Computed values

Hg6ZnS2Se5 (No. 160), [0001]–[1-100] shear strain: +1.12% by Stillinger-Weber (force field) (remark: without LO-TO splitting) → top zone-centre optical mode 339 cm^-1
ZnSiSe3 (R-3) by DFT-PBEsol (remark: without LO-TO splitting) → top zone-centre optical mode 414 cm^-1
MnFeS2 (No. 115) by rVV10 (remark: doubtful; without LO-TO splitting) → top zone-centre optical mode 363 cm^-1
Sr2CuO3 (Immm), -1% biaxial strain in the (010) plane by hybrid DFT (HSE06) (remark: without LO-TO splitting) → top zone-centre optical mode 504 cm^-1
SnCSi (No. 44) by CHGNet 0.3.0 (machine-learned potential) (remark: without LO-TO splitting) → top zone-centre optical mode 709 cm^-1
YZrN2 (No. 123) by MACE-MPA-0 (machine-learned potential) (remark: without LO-TO splitting) → top zone-centre optical mode 466 cm^-1
BeZnS2 (No. 115), -3% biaxial strain parallel to (001) by DFT-PBEsol (remark: without LO-TO splitting) → top zone-centre optical mode 600 cm^-1
yttrium scandate (YScO3) (No. 161) by PET-OMAD-S (machine-learned potential) (remark: without LO-TO splitting) → top zone-centre optical mode 634 cm^-1
SrAuAg (No. 187) by PET-OMat-S (machine-learned potential) (remark: without LO-TO splitting) → top zone-centre optical mode 136 cm^-1
LuZnAl (No. 74) by PET-OMAD-S (machine-learned potential) (remark: without LO-TO splitting) → top zone-centre optical mode 368 cm^-1
KLaSn2O6 (Imm2) by MACE-MPA-0 (machine-learned potential) (remark: without LO-TO splitting) → top zone-centre optical mode 696 cm^-1
TiTaN2 (No. 164) by PET-OMAD-S (machine-learned potential) (remark: without LO-TO splitting) → top zone-centre optical mode 497 cm^-1
Sr2CaPd3Si6 (No. 12), keeping the Sr2CaNi3Si6 lattice by DFT-PBEsol (remark: without LO-TO splitting) → top zone-centre optical mode 406 cm^-1
LiSr2AgO4 (P4/mmm), -3% uniaxial strain along [001] by DFT-PBEsol (remark: without LO-TO splitting) → top zone-centre optical mode 573 cm^-1
Zr2NiAl (Pmm2) by DFT-PBEsol (remark: without LO-TO splitting) → top zone-centre optical mode 348 cm^-1
PtBiS (No. 198) by DFT (r2SCAN) (remark: without LO-TO splitting) → top zone-centre optical mode 253 cm^-1
Cu5Ge (No. 155), +2.4% biaxial strain parallel to (0001), zero out-of-plane strain by DFT (r2SCAN) (remark: without LO-TO splitting) → top zone-centre optical mode 227 cm^-1
PbSi7C8 (No. 160) by DFT-PBEsol (remark: without LO-TO splitting) → top zone-centre optical mode 930 cm^-1
CsClF6 (R-3), -1.6% biaxial strain in the (0001) plane by DFT-PBEsol (remark: without LO-TO splitting) → top zone-centre optical mode 587 cm^-1
K2Au2Se3S (Amm2), on the lattice of Rb2Au2Se3S by DFT-PBEsol (remark: without LO-TO splitting) → top zone-centre optical mode 305 cm^-1
VMoF6 (R-3) by hybrid DFT (HSE06) (remark: without LO-TO splitting) → top zone-centre optical mode 627 cm^-1
B2NP (No. 26), +3.6% biaxial strain parallel to (001) by DFT-PBEsol (remark: without LO-TO splitting) → top zone-centre optical mode 886 cm^-1
MgHfN2 (No. 166), at 10 GPa by DFT (r2SCAN) (remark: without LO-TO splitting) → top zone-centre optical mode 699 cm^-1
C11b molybdenum digermanide, [001] axis strained uniaxially by -1.6% by hybrid DFT (HSE06) (remark: without LO-TO splitting) → top zone-centre optical mode 291 cm^-1
L21 TaNi2Ga by PET-OMat-S (machine-learned potential) (remark: without LO-TO splitting) → top zone-centre optical mode 192 cm^-1
TaNbPt2 (C2/m), +2.4% biaxial strain in the (001) plane, other dimensions held by PET-MAD-S 1.6 (machine-learned potential) (remark: without LO-TO splitting) → top zone-centre optical mode 224 cm^-1
BaSb (P-6m2) by DFT-PBEsol (remark: without LO-TO splitting) → top zone-centre optical mode 134 cm^-1
GdScO3 (Pnma), -2% uniaxial strain along [001] by MACE-MPA-0 (machine-learned potential) (remark: without LO-TO splitting) → top zone-centre optical mode 637 cm^-1 [observed: unstrained GdScO3 (Pnma): highest zone-centre phonon = 669 cm⁻¹ (single crystal, polarized Raman scattering at room temperature)]
CaPtH2 (R-3m) by PET-MAD-S 1.6 (machine-learned potential) (remark: without LO-TO splitting) → top zone-centre optical mode 2147 cm^-1
HfZr2 (P6/mmm) by DFT (r2SCAN) (remark: without LO-TO splitting) → top zone-centre optical mode 160 cm^-1
Fr2Ga2Bi2O (C2/m) by PET-MAD-S 1.6 (machine-learned potential) (remark: without LO-TO splitting) → top zone-centre optical mode 597 cm^-1
rhombohedral Sb2Te3 (R-3m) by r2SCAN+D3(BJ) (remark: without LO-TO splitting) → top zone-centre optical mode 174 cm^-1 [observed: highest zone-centre phonon = 165.3 cm⁻¹ (rhombohedral layered tetradymite type, single crystal, 300 K, Raman spectroscopy)]